Calculated properties

sodium gallium iodide (NaGaI₄) (space group Pc, no. 7)
functional: r2SCAN+rVV10
calculated energy gap: 3.1 eV

GeOs₂AsS₂ (space group Cm, no. 8)
functional: r²SCAN
volume per atom: 16 Å3/atom

Cs3BaHTe2 (space group I4mm)
functional: r²SCAN
crystallographic density Dx: 4.46 g/cm3
energy relative to competing phases: 71 meV per atom
cohesive energy per atom: 2.73 eV/atom

CsKPbSn intermetallic (space group C2/c, no. 15), temperature: 300
functional: Boltzmann equation in PET-MAD, on a structure that the potential relaxed and DFT didn't
average phonon thermal conductivity at 300 K from Boltzmann transport with an ML potential: 0.20 W/mK
MLIP-BTE lattice thermal conductivity κL in the best-conducting direction at 300 K: 0.21 W/mK
κL along the lowest-κ direction at 300 K (MLIP, BTE): 0.19 W/mK
ratio of largest to smallest principal lattice thermal conductivity at 300 K from the phonon Boltzmann equation with a machine-learnt potential: 1.12
MLIP-BTE average κ_lat at 300 K with no isotope scattering: 0.20 W/mK
average phonon broadening relative to mode frequency at 300 K from the BTE with a machine-learning force field: 6.0 %

Nb2W (space group I4/mmm)
functional: isotropic Eliashberg theory in PBEsol
isotropic Migdal–Eliashberg critical temperature: 1.9 K

Li₃CrO₂F₂ (space group R-3m, no. 166)
functional: r2SCAN+U
magnetic moment: 0.0 μB/atom

LiSbO₂ (space group C2/c, no. 15)
functional: HSE06, on the structure from r2SCAN, of the electrons alone, at long wavelengths
refractive index from the HSE06 hybrid functional: 2.122
birefringence Δn calculated with HSE06: 0.300

lithium cobalt oxide (LiCo₃O₅) (space group Cm, no. 8)
functional: r2SCAN+U
formation energy: -1.3 eV/atom

TeI (space group C2/m, no. 12)
functional: r2SCAN+rVV10 with independent particles and HSE06's gap, at long wavelengths
zero-frequency birefringence at the independent-particle level: 0.917
independent-particle refractive index in the long-wavelength limit: 3.48

paraelectric SbSI (space group Pnma)
functional: r2SCAN+rVV10
crystallographic density Dx: 5.17 g/cm3
cohesive energy per atom: 2.82 eV/atom
lab value: density 5.33 g/cm³ (308 K, X-ray)

calcium iridium silicide (CaIr₂Si₂) (space group I4/mmm, no. 139)
functional: r²SCAN
magnetic moment: 0.0 μB/atom

KNO₂ (space group Imm2, no. 44)
functional: r²SCAN
formation energy: -1.0 eV/atom
lab value: KNO2 (rhombic): formation enthalpy -88.39 kcal/mol (298 K)

TiO(SeO₄) (space group P2₁/c, no. 14)
functional: r²SCAN
formation energy: -1.7 eV/atom

sodium beryllium arsenide (NaBeAs) (space group P6₃/mmc, no. 194)
functional: r²SCAN
calculated energy gap: 1.7 eV

platinum gold bismuth telluride (Pt₂AuBi₂Te₂) (space group R3m, no. 160), element: Pt
functional: r²SCAN
mean screening shift of the Pt 4f7/2 core level: 0.62 eV

BaSb2Se4 (space group P21/c)
functional: r2SCAN+rVV10
remark: without LO-TO splitting
highest Γ-point phonon frequency: 227 cm-1

V₇Pt intermetallic (space group Pm-3, no. 200)
functional: r²SCAN
ρ(300 K): 57 μΩ cm

ThNi2Si2 (space group I4/mmm)
functional: phonons alone in r2SCAN, at 300 K
electronic mean free path ℓ at T = 300 K calculated with r²SCAN: 7.5 nm

KSr(CO₃)F (space group P-6m2, no. 187)
functional: r²SCAN
maximum longitudinal piezoelectric strain coefficient: 9.5 pC/N
largest e33 over all crystal orientations: 0.47 C/m2
piezoelectric voltage coefficient g33 along the direction of its maximum: 75.3 mV m/N
hydrostatic piezoelectric coefficient dh: 0.0 pC/N
highest piezoelectric charge constant in shear: 19.0 pC/N

HgSbS₃ (space group P-1, no. 2)
functional: r2SCAN, of the electrons alone, at long wavelengths
birefringence magnitude: 0.379
refractive index (RI): 3.060

Zr₃PSBr₃ (space group P3m1, no. 156)
functional: r2SCAN+rVV10
crystallographic density Dx: 5.00 g/cm3
energy relative to competing phases: 78 meV per atom
cohesive energy per atom: 5.20 eV/atom
DOS at the Fermi level: 0.26 per eV per atom

TlPbTe₂Cl₂ (space group P4mm, no. 99)
functional: optB86b-vdW
formation energy: -0.8 eV/atom

tin niobium oxide (SnNb₂O₆) (space group R3m, no. 160)
functional: r2SCAN+rVV10
volume per atom: 14 Å3/atom
lab value: SnNb2O6 (C2/c): volume 12.87 Å³/atom (diffraction)

PtGeSe (space group R3, no. 146)
functional: r2SCAN+rVV10
m*_DOS,e: 0.98 mₑ
lightest principal electron mass: 0.26 mₑ
heaviest principal electron mass: 0.36 mₑ
CB to CB+1 separation ΔE at the CBM k-point: 0.51 eV
hole density-of-states effective mass: 1.64 mₑ
smallest principal effective mass of holes: 0.31 mₑ

lithium indium selenide (LiInSe₂) (space group R-3m, no. 166)
functional: HSE06, on the structure from r2SCAN+rVV10, of the electrons alone, at long wavelengths
birefringence Δn calculated with HSE06: 0.241
refractive index from the HSE06 hybrid functional: 2.700
lab value: LiInSe2 (Pna21): refractive index 2.4422 (single crystal, at 650 nm, greatest principal value, as-grown crystal, n_Z)

lithium radium fluoride (LiRaF₃) (space group P4/nmm, no. 129)
functional: HSE06
volume per atom: 15 Å3/atom

Mg₂ZnTeO₆ (space group P-1, no. 2)
functional: r²SCAN
formation energy: -2.0 eV/atom

Cs₃LaI₄Br₂ (space group P-4, no. 81)
functional: r²SCAN
electronic part of the relative permittivity (εel): 3.13
lowest zone-centre optical mode frequency: 18 cm-1
maximum zone-center phonon frequency with LO-TO splitting: 166 cm-1

LiIO3 (space group P63)
functional: an optimally tuned hybrid (PBE-based, with a spin-orbit correction)
calculated Eg^dir − Eg (optimally tuned hybrid): 0.01 eV

cesium thallium oxide (CsTlO₂) (space group R-3m, no. 166)
functional: the study of doping limits (r2SCAN, against HSE06's band edges)
p-type Fermi-level pinning energy above the valence-band maximum: 1.23 eV
n-type pinning energy below the CBM: 0.24 eV

GeSiHI (space group P3m1)
functional: r²SCAN
crystallographic density Dx: 3.77 g/cm3
energy relative to competing phases: 118 meV per atom
cohesive energy per atom: 3.07 eV/atom

AgThTeF₃ (space group R3m, no. 160)
functional: r²SCAN
formation energy: -2.7 eV/atom